LiCdPO4 (Pna21): calculated and measured properties

### Volume
| source | value | notes |
|---|---|---|
| expt. | 11.54 Å³/atom | diffraction |
| r²SCAN | 11.58 Å³/atom | calculated |